{"compound": "RuNi3Ge2Si2", "space_group": "Pm", "method": "PET-OMat-S (machine-learned potential)", "formation energy per atom [eV atom⁻¹]": -0.4}
{"compound": "wurtzite MgSe", "space_group": "#186", "method": "DFT (LDA)", "volume [Å³ per atom]": 26}
{"compound": "SnSi5", "space_group": "#11", "system": "-1% biaxial strain in the (001) plane", "method": "DFT (LDA)", "volume [Å³ per atom]": 22}
{"compound": "B2 TiPt", "space_group": "Pm-3m", "system": "at 9 GPa", "method": "CHGNet 0.3.0 (machine-learned potential)", "volume [Å³ per atom]": 15, "lab value": "TiPt (Pm-3m) at ambient pressure: volume 16.26 Å³/atom (diffraction)"}
{"compound": "SiC", "space_group": "#166", "system": "+1.6% uniaxial strain along [11-20]", "method": "DFT-PBE", "mean lateral strain ε_lat [%]": -0.195}
{"compound": "GaBiI", "space_group": "#164", "method": "PBE+D3(BJ)", "formation energy per atom [eV atom⁻¹]": -0.2}
{"compound": "PbVNSb", "space_group": "P3m1", "method": "LAK", "DOS within ~0.2 eV of EF [states/eV per atom]": 0.378, "average electron speed at the Fermi level [10⁵ m/s]": 8.081, "spin polarization near EF [%]": 14.35, "highest spin moment of any atom [μB]": 1.585}
{"compound": "Li2CoGe2O6", "space_group": "#43", "method": "PBE+U", "volume [Å³ per atom]": 13}
{"compound": "MgCd2ZnS4", "space_group": "Pm", "system": "+2.4% biaxial strain in the (001) plane", "method": "DFT-PBEsol", "lowest zone-centre optic mode frequency (negative when imaginary) [cm-1]": 46.91, "ε∞ (isotropic average)": 5.615, "orientationally averaged refractive index in the long-wavelength limit": 2.369}
{"compound": "Ho2Co3Ga9", "space_group": "#63", "method": "DFT-PBE", "lattice parameter a [Å]": 12.72, "b-axis lattice constant [Å]": 7.380, "lattice parameter c [Å]": 9.409}
{"compound": "alpha-MgCl2", "system": "-1.2% biaxial strain in the (0001) plane", "method": "PBE+D2", "volume [Å³ per atom]": 22, "lab value": "unstrained MgCl2 (R-3m): volume 21.88 Å³/atom (diffraction)"}
{"compound": "3R-CuInO2", "system": "-1% biaxial strain in the (0001) plane", "method": "DFT-PBEsol", "volume [Å³ per atom]": 14, "lab value": "unstrained CuInO2 (R-3m): volume 13.60 Å³/atom (diffraction)"}
{"compound": "InSbTe3", "system": "sheet, -1.5% biaxial strain in its plane", "method": "DFT (r2SCAN)", "E_vac − E_VBM [eV]": 5.1}
{"compound": "Sn2HfZrO6", "space_group": "P4/mmm", "method": "HSE06@PBE", "calculated lowest direct bandgap [eV]": 2.747}
{"compound": "BaCuGaP2", "space_group": "I-4m2", "system": "+2.25% shear strain between [100] and [001]", "method": "PET-OMat-S (machine-learned potential)", "elastic strain energy [meV/atom]": 0.695, "tangential stress [GPa]": 0.463}
{"compound": "FeB-type YNi", "space_group": "Pnma", "system": "+1.6% biaxial strain in the (001) plane, other dimensions held", "method": "DFT-PBEsol", "DOS within ~0.2 eV of EF [states/eV per atom]": 0.762, "elastic strain energy [meV/atom]": 5.479, "mean in-plane stress (negative in compression) [GPa]": 2.851}